{"formula": "rhombohedral Ac2SH4", "sg": "R-3m", "xc": "TM", "average volume per atom [Å³/atom]": 16.2}
{"formula": "tetragonal Ba4PBiO", "sg": "I4mm", "xc": "HSE", "average volume per atom [Å³/atom]": 34.9}
{"formula": "NiBi2O6", "sg": "Pnnm", "xc": "GGA-PBEsol", "average volume per atom [Å³/atom]": 13.9}
{"formula": "tetragonal Rh3IrAl4", "sg": "P4/mmm", "case": "at a pressure of 10 GPa", "xc": "PET-MAD-S 1.6 (machine-learned potential)", "average volume per atom [Å³/atom]": 12.6}
{"formula": "ilmenite-type ZnSnO3", "sg": "R-3", "case": "+0.5% uniaxial strain along [0001]", "xc": "GGA-PBEsol", "average volume per atom [Å³/atom]": 11.5}
{"formula": "Rh3Zn2Sb", "sg": "P-3m1", "xc": "r2SCAN-L", "average volume per atom [Å³/atom]": 14.8}
{"formula": "monoclinic IrFe5", "sg": "C2/m", "xc": "r²SCAN", "average volume per atom [Å³/atom]": 10.7}
{"formula": "La3Te4", "sg": "R-3m", "xc": "rVV10", "average volume per atom [Å³/atom]": 38.5, "experiment": "La3Te4 (I-43d): volume = 31.88 Å³/atom (diffraction)"}
{"formula": "monoclinic K2N2Cl", "sg": "C2/m", "case": "+0.75% strain applied along the [100] axis", "xc": "PET-OMAD-S (machine-learned potential)", "average volume per atom [Å³/atom]": 23.4}
{"formula": "rhombohedral Ga5Al3N4P4", "sg": "R3m", "xc": "r²SCAN", "average volume per atom [Å³/atom]": 15.4}
{"formula": "rhombohedral Mg5Se4Te", "sg": "R3m", "xc": "PET-MAD-S 1.6 (machine-learned potential)", "average volume per atom [Å³/atom]": 27.7}
{"formula": "rhombohedral Pb7Se3Te4", "sg": "R3m", "xc": "r²SCAN", "average volume per atom [Å³/atom]": 32.5}
{"formula": "orthorhombic CoNiCu3", "sg": "Imm2", "case": "at a pressure of 20 GPa", "xc": "GGA-PBEsol", "average volume per atom [Å³/atom]": 10.0}
{"formula": "tetragonal Na5CoSeO2", "sg": "P4/mmm", "xc": "MACE-MPA-0 (machine-learned potential)", "average volume per atom [Å³/atom]": 19.9}
{"formula": "tetragonal Pb2STe", "sg": "P4/mmm", "xc": "SevenNet-l3i5 (machine-learned potential)", "average volume per atom [Å³/atom]": 31.5}
{"formula": "tetragonal CSe2", "sg": "P4_2/mnm", "xc": "HSE06+D3", "average volume per atom [Å³/atom]": 35.5}
{"formula": "Ta11Cr", "sg": "Cmmm", "xc": "GGA-PBEsol", "average volume per atom [Å³/atom]": 17.2}
{"formula": "orthorhombic BaRu2Ge2", "sg": "Fddd", "case": "at a pressure of 3 GPa", "xc": "GGA-PBEsol", "average volume per atom [Å³/atom]": 20.4}
{"formula": "tetragonal Ca6SnSiO2", "sg": "P4/mmm", "case": "(110)-plane biaxial strain: -1.2%", "xc": "SOGGA11", "average volume per atom [Å³/atom]": 23.0}
{"formula": "rhombohedral AlInS2", "sg": "R3m", "xc": "TPSSh", "average volume per atom [Å³/atom]": 20.0}
{"formula": "cubic PdTi", "sg": "Pm-3m", "case": "at a pressure of 16 GPa", "xc": "SevenNet-l3i5 (machine-learned potential)", "average volume per atom [Å³/atom]": 14.7, "experiment": "PdTi (Pm-3m) at ambient pressure: volume = 16.08 Å³/atom (diffraction)"}
{"formula": "ZrNiRh2", "sg": "Pmmm", "xc": "GGA-PBEsol", "remark": "doubtful: it relaxed to a cell whose proportions differ from the given one's by over 8%", "average volume per atom [Å³/atom]": 14.2}
{"formula": "tetragonal ZrTi2Pd5", "sg": "P4mm", "xc": "r²SCAN", "average volume per atom [Å³/atom]": 16.1}
{"formula": "Al6NP4As", "sg": "P3m1", "case": "at 2 GPa", "xc": "CHGNet 0.3.0 (machine-learned potential)", "average volume per atom [Å³/atom]": 18.9}
{"formula": "Tl2SbBi", "sg": "P-4m2", "xc": "PET-OMAD-S (machine-learned potential)", "average volume per atom [Å³/atom]": 38.2}
{"formula": "zircon-type ScVO4", "case": "-3.6% strain applied along the [001] axis", "xc": "PET-MAD-S 1.6 (machine-learned potential)", "average volume per atom [Å³/atom]": 11.6, "experiment": "unstrained ScVO4 (I41/amd): volume = 11.72 Å³/atom (diffraction)"}
{"formula": "monoclinic HfS3", "sg": "P2_1/m", "xc": "PET-MAD-S 1.6+D3(BJ) (machine-learned potential)", "average volume per atom [Å³/atom]": 20.3}
{"formula": "monoclinic SnSi4O9", "sg": "C2", "case": "at a pressure of 1.5 GPa", "xc": "r²SCAN", "average volume per atom [Å³/atom]": 11.0}
{"formula": "tetragonal MoPt3Cu2", "sg": "P4/mmm", "case": "(001)-plane biaxial strain: +0.5%", "xc": "PET-OMAD-S (machine-learned potential)", "average volume per atom [Å³/atom]": 13.8}
{"formula": "orthorhombic Ta3O8", "sg": "Pmma", "xc": "GGA-PBEsol", "average volume per atom [Å³/atom]": 13.4, "experiment": "volume = 13.02 Å³/atom (diffraction)"}
{"formula": "monoclinic HfTi2VN4", "sg": "Cm", "xc": "r²SCAN", "average volume per atom [Å³/atom]": 10.0}
{"formula": "triclinic C20H10N2", "sg": "P-1", "case": "at a pressure of 3 GPa", "xc": "rVV10", "average volume per atom [Å³/atom]": 8.8, "experiment": "C20H10N2 (P-1) at ambient pressure: volume = 10.24 Å³/atom (100 K, diffraction)"}